{"compound": "orthorhombic Ru6Al5Si", "space_group": "Cmmm, #65", "method": "BLYP", "DOS within ~0.4 eV of EF [states/eV per atom]": 0.654}
{"compound": "tetragonal CoIr4Zn", "space_group": "P4/mmm, #123", "system": "using the CoPt4Zn cell parameters", "method": "r2SCAN meta-GGA", "DOS within ~0.2 eV of EF [states/eV per atom]": 0.946, "spin polarisation of the electronic states near the Fermi level [%]": 0.52, "largest atomic spin magnetic moment [μB]": 2.021}
{"compound": "SrCd2YTe4", "space_group": "Cmmm", "method": "r2SCAN meta-GGA", "volume [Å³/atom]": 31.9}
{"compound": "Ta2TiSi2C5", "space_group": "P3m1", "system": "at 10 GPa", "method": "OFR2", "volume [Å³/atom]": 11.8}
{"compound": "orthorhombic InS", "space_group": "Pnnm, #58", "system": "uniaxially strained by +1.5% along [100]", "method": "GGA-PBEsol", "remark": "doubtful: it relaxed to a cell whose proportions differ from the given one's by over 8%", "theoretical direct gap Eg,dir [eV]": 1.514, "lab value": "unstrained InS (orthorhombic, Pnnm): smallest direct gap 2.58 eV (single crystal, 10 K, optical absorption)"}
{"compound": "hexagonal V3Nb3Ge2Si", "space_group": "P-62m, #189", "system": "ferromagnetic order", "method": "r2SCAN meta-GGA", "DOS within ~0.4 eV of EF [states/eV per atom]": 0.390, "spin polarisation of the electronic states near the Fermi level [%]": -10.34, "largest atomic spin magnetic moment [μB]": 1.423}
{"compound": "triclinic V2MoSe6", "space_group": "P-1, #2", "method": "HISS", "theoretical energy gap [eV]": 0.00}
{"compound": "RbVCl6", "space_group": "C2/m", "method": "GGA-PBEsol", "remark": "without LO-TO splitting", "highest phonon wavenumber at q = 0 (without LO–TO splitting) [cm^-1]": 344}
{"compound": "orthorhombic Lu3NbO7", "space_group": "Pnma, #62", "method": "r2SCAN meta-GGA", "K0 [GPa]": 149}
{"compound": "trigonal NaPbLaBr6", "space_group": "P3, #143", "method": "DFT-LDA", "remark": "doubtful: it includes the strain energy of another functional's geometry", "ΔHf [eV/atom]": -1.84}
{"compound": "LiAgCrO4", "space_group": "I-4", "system": "+1.2% uniaxial strain along [001]", "method": "WC", "theoretical energy gap [eV]": 1.54}
{"compound": "orthorhombic TiNbW2Al12", "space_group": "Pmmm, #47", "system": "uniaxially strained by +0.5% along [100]", "method": "PET-OMAD-S (machine-learned potential)", "volume [Å³/atom]": 15.2}
{"compound": "trigonal ordered Zr1.5Ti0.5CGa", "space_group": "P3m1, #156", "method": "SOGGA11", "volume [Å³/atom]": 16.7}
{"compound": "trigonal Sn3SeTe2", "space_group": "P-3m1, #164", "method": "r2SCAN meta-GGA", "volume [Å³/atom]": 30.5}
{"compound": "WAlGe", "space_group": "I4mm", "method": "PET-OMat-S (machine-learned potential)", "VRH shear modulus G [GPa]": 79.25, "modulus of elasticity (Hill average) [GPa]": 203.7, "elastic modulus C11 [GPa]": 203.2, "elastic modulus C12 [GPa]": 177.3, "elastic modulus C13 [GPa]": 92.06, "elastic modulus C33 [GPa]": 293.0}
{"compound": "tetragonal TiCr2Ga5", "space_group": "I4/mmm, #139", "method": "PET-OMat-S (machine-learned potential)", "remark": "not the ground state", "K0 [GPa]": 69}
{"compound": "1T-TiSeS", "method": "r2SCAN+rVV10", "DOS within ~0.2 eV of EF [states/eV per atom]": 0.169, "avg. Fermi velocity vF [10⁵ m/s]": 2.780, "VRH shear modulus G [GPa]": 26.62, "modulus of elasticity (Hill average) [GPa]": 65.00, "elastic modulus C11 [GPa]": 133.5, "elastic modulus C12 [GPa]": 29.70}
{"compound": "beta-O", "space_group": "R-3m", "method": "rVV10", "volume [Å³/atom]": 16.9}
{"compound": "Fe3Al2Ga", "space_group": "P-3m1", "method": "GGA-PBEsol", "elastic modulus C44 [GPa]": 88.06, "Hill-averaged Poisson ratio": 0.273, "longitudinal acoustic velocity (polycrystalline average) [km s⁻¹]": 6.859, "polycrystalline transverse sound velocity [km s⁻¹]": 3.831, "elastic-constant Debye temperature TD [K]": 562.0}
{"compound": "Y2S2Te", "space_group": "I4/mmm", "system": "on the lattice of Bi2S2Te", "method": "HSE06 hybrid DFT", "theoretical direct gap Eg,dir [eV]": 1.234, "median energy of optical transitions [eV]": 4.438}
{"compound": "CuAu-I-type MnPt", "method": "GGA-PBEsol", "magnetic moment [μB per atom]": 0.00}
{"compound": "trigonal Sc2CI2", "space_group": "P-3m1, #164", "method": "M06-SX", "theoretical direct gap Eg,dir [eV]": 2.200}
{"compound": "orthorhombic Na2H11PO8", "space_group": "Pmn21, #31", "system": "uniaxially strained by +3% along [100]", "method": "r2SCAN+D3(BJ)", "volume [Å³/atom]": 9.4, "lab value": "unstrained Na2H11PO8 (Pmn21): volume 9.40 Å³/atom (diffraction)"}
{"compound": "monoclinic PbSnCuSe3", "space_group": "P21/m, #11", "system": "using the BaSnCuSe3 cell parameters", "method": "r2SCAN meta-GGA", "average nearest-neighbor distance [Å]": 2.729, "average distance from the Pb site to its 10 nearest neighbors [Å]": 3.502}